First-principles data

BaAsF (space group Cmcm), -1% biaxial strain in the (001) plane | HSEsol+SOC | calculated E_gap 0.00 eV
Sn2Pt2S3Se5 (space group Pm) | HSE06 | calculated E_gap 0.94 eV
Au2ZnGeS4 (space group I-42m) | vdW-DF-cx | formation enthalpy -0.24 eV/atom
Mg2SiO4 (magnesium orthosilicate) (space group P-3m1), +3% equibiaxial strain in (0001) | PET-OMAD-S (machine-learned potential) | E_strain 12.73 meV/atom | avg. in-plane stress (+ = tension) 6.099 GPa
HgSe (mercury selenide) (space group R3m) | r²SCAN | volume 29.6 A^3/atom; vs experiment: HgSe (F-43m): volume 28.15 Å³/atom (diffraction)
B8 aluminum phosphide, external pressure of 4 GPa | r²SCAN (remark: without LO-TO splitting) | highest Γ-point phonon frequency 475 1/cm
NbCo5 (space group Cmmm) | MACE-MPA-0 (machine-learned potential) | volume 11.9 A^3/atom
BTe (space group R-3m) | HSE06+D3(BJ) (remark: doubtful: it includes the strain energy of another functional's geometry) | formation enthalpy 0.14 eV/atom
Cu10CoNi (space group I4/mmm) | GGA-PBEsol | magnetization M 0.17 μB/atom
CdTlSbTe (space group R3m) | GGA-PBEsol | formation enthalpy -0.08 eV/atom
La2O2S (lanthanum oxysulfide) (space group I4/mmm) | HSE06 | calculated E_gap 3.87 eV
NaLuBi2O6 (space group R3) | HSE06 | calculated E_gap 1.74 eV
H4SnNI3 (space group R3), at the lattice parameters of H4SnNBr3 | r²SCAN+rVV10 | calculated E_gap 0.23 eV
PdAg2Br6 (space group P-31m) | WC | shear modulus (VRH average) 9.51 GPa | VRH Young's modulus 26.95 GPa | elastic stiffness coefficient c11 65.18 GPa | elastic stiffness coefficient c12 43.91 GPa | elastic stiffness coefficient c13 49.18 GPa | elastic stiffness coefficient c33 70.64 GPa
Ge3Si7 (space group R3m) | GGA-PBEsol | electron band mass 0.25 m_0
Y2ZnGe3 (space group P-6m2) | GGA-PBEsol (remark: without LO-TO splitting) | highest Γ-point phonon frequency 252 1/cm
LuHI (space group R-3m) | rVV10 | elastic stiffness coefficient c44 8.86 GPa | ν_VRH 0.300
Ag2AuTlTiS4 (space group P-42m) | HSE12 (remark: without LO-TO splitting) | highest Γ-point phonon frequency 400 1/cm
wolframite-type nickel molybdate, +1% equibiaxial strain in (010) | HSE12s (remark: not the ground state) | calculated E_gap 3.82 eV; vs experiment: unstrained NiMoO4 (P2/c): band gap 1.7 eV (polycrystal, 295 K, optical reflectance edge)
Sn2TiS5Se (space group Cm) | HSE06 | calculated E_g (direct) 1.330 eV
SbAsS2F2 (space group Pmn2_1) | r²SCAN+rVV10 | electron band mass 0.47 m_0
Ni2In3 (space group P-3m1), uniaxially strained by +1.6% along [11-20] | MACE-MPA-0 (machine-learned potential) | volume 18.4 A^3/atom; vs experiment: unstrained Ni2In3 (P-3m1): volume 17.65 Å³/atom (diffraction)
HPbSeCl (space group C2/m), +1.5% equibiaxial strain in (001) | HSE06 | calculated E_gap 2.45 eV
MgCd2WN4 (space group I-42m) | r²SCAN | volume 14.5 A^3/atom